| compound | space group | method | atomic volume [Å^3/atom] | experimental value |
|---|---|---|---|---|
| orthorhombic palladium monogermanide | - | GGA-PBEsol | 16 | volume 15.75 Å³/atom (diffraction) |
| ordered MgSn₀.₅Si₀.₅O₃ | R3 | rigid-ion Morse (force field) | 10 | - |